DFT results

tetragonal La2ZnO4 (No. 139) | evGW0 from r2SCAN | minimum direct band gap (evGW0): 3.77 eV
BN (P-6m2) | evGW0 from PBE | minimum direct band gap (evGW0): 6.64 eV [experiment: BN (hexagonal (h-BN), P63/mmc): smallest direct gap = 6.4 eV (film, 300 K, photocurrent spectroscopy)]
Rb4MgZnO4 (I222) | evGW0 from r2SCAN | minimum direct band gap (evGW0): 5.19 eV
rhombohedral KGeAs (No. 160) | evGW0 from PBE | minimum direct band gap (evGW0): 0.96 eV
delafossite AgRhO2 (No. 166) | evGW0 from PBE | minimum direct band gap (evGW0): 1.42 eV
rhombohedral CsGeCl3 (R3m) | evGW0 from r2SCAN | minimum direct band gap (evGW0): 3.55 eV
RhTe6Cl3 (R-3c) | evGW0 from r2SCAN | minimum direct band gap (evGW0): 2.16 eV
Cs2KBi (P63/mmc) | evGW0 from r2SCAN | minimum direct band gap (evGW0): 0.92 eV
HgAl2Te4 (I-4) | evGW0 from r2SCAN | minimum direct band gap (evGW0): 2.40 eV
rhombohedral MoP2H (No. 166) | evGW0 from r2SCAN | minimum direct band gap (evGW0): 1.12 eV
half-Heusler LiMgBi | evGW0 from PBE | minimum direct band gap (evGW0): 1.24 eV [experiment: band gap = 0.4 eV (antifluorite type)]
trigonal RbCaIrH6 (No. 156) | evGW0 from PBE | minimum direct band gap (evGW0): 5.67 eV
rhombohedral perovskite CsGeI3 | evGW0 from r2SCAN | minimum direct band gap (evGW0): 1.51 eV [experiment: band gap = 1.6 eV]
rhombohedral GaSi2P (No. 160) | evGW0 from r2SCAN | minimum direct band gap (evGW0): 2.20 eV
cubic ZnSc2S4 (No. 227) | evGW0 from PBE | minimum direct band gap (evGW0): 2.17 eV [experiment: band gap = 2.07 eV (powder, diffuse reflectance)]
monoclinic Cd(OH)2 (No. 8) | evGW0 from PBE | minimum direct band gap (evGW0): 4.27 eV